Calculated properties

In the lab, unstrained SiC (3C (zinc blende), F-43m) shows a highest zone-centre phonon of 797.5 cm⁻¹ (292 K, FTIR reflectance). r²SCAN+rVV10 gives SiC (silicon carbide) [P-6m2] (+3.6% isotropic strain within the (0001) plane) (remark: without LO-TO splitting) a maximum zone-center phonon frequency (no LO-TO splitting) of 891 cm^-1.

optB86b-vdW predicts that ReTiMo2Te8 [Pmm2] has a total magnetic moment per atom of 0.01 Bohr magnetons per atom.

r2SCAN meta-GGA predicts that WV3O8 [C2/m] has a total magnetic moment per atom of 0.42 Bohr magnetons per atom.

Experiment gives La2Al2O6 (R-3c) a formation enthalpy of -3588 kJ/mol (298 K). r2SCAN meta-GGA predicts that cubic LaAlO3 [Pm-3m] has a ΔEf of -3.62 eV atom⁻¹.

SCAN gives ordered Hf0.5Zr0.5WMo [Imm2] (+0.75% isotropic strain within the (001) plane) a D(E) averaged from about 0.2 eV below to about 0.2 eV above EF of 0.468 states/eV per atom.

DFT (PBE) predicts that Ruddlesden-Popper Sr3Fe2O6 (-1.2% isotropic strain within the (110) plane) has a maximum spin magnetic moment on a single atom of 3.464 Bohr magnetons, an E_strain of 3.226 meV per atom and an average in-plane stress (tensile positive) of -2.910 GPa.

HSE06@PBE predicts that MgCaCl4 [P2/m] has a calculated minimum direct energy gap of 6.440 eV.

DFT (PBE) gives Mn2AlB2 MAB phase [Cmmm] (no spin) a D(E) averaged from about 0.4 eV below to about 0.4 eV above EF of 0.616 states/eV per atom and an energy relative to the FM-initialized state of 7.48 meV per Mn atom.

DFT-LDA gives ordered Ga0.5Al0.5N [P3m1] an electron band mass of 0.25 m₀.

DFT (PBE) gives PbTiO3 (lead titanate) [Pm-3m] (lattice parameters set to PbHfO3 values) a calculated minimum direct energy gap of 1.762 eV.

DFT (PBE) predicts that ordered Mg0.375Zn0.625O [P3m1] (ε = +3% along [1-100], all other strain components zero) has an electron band mass of 0.24 m₀.

DFT (PBE) gives BaCa3O4 [C2/m] (on the lattice of SrCa3O4) a calculated minimum direct energy gap of 2.982 eV.

DFT (PBEsol) predicts that RuCo2PdSi8 [Pmmm] has a D(E) averaged from about 0.4 eV below to about 0.4 eV above EF of 0.315 states/eV per atom.

r2SCAN meta-GGA gives MgCd2ZnTe4 [Cm] a mean distance between the tellurium site and the 4 closest atoms of 2.783 Å.

PET-OMAD-S (machine-learned potential) gives Ta2HfC3 [Immm] a frequency of the lowest Γ-point optical mode (negative values denote imaginary frequencies) of 119.9 cm^-1.

DFT (PBE) gives KTiOSe [Pmm2] a ΔEf of -1.56 eV atom⁻¹.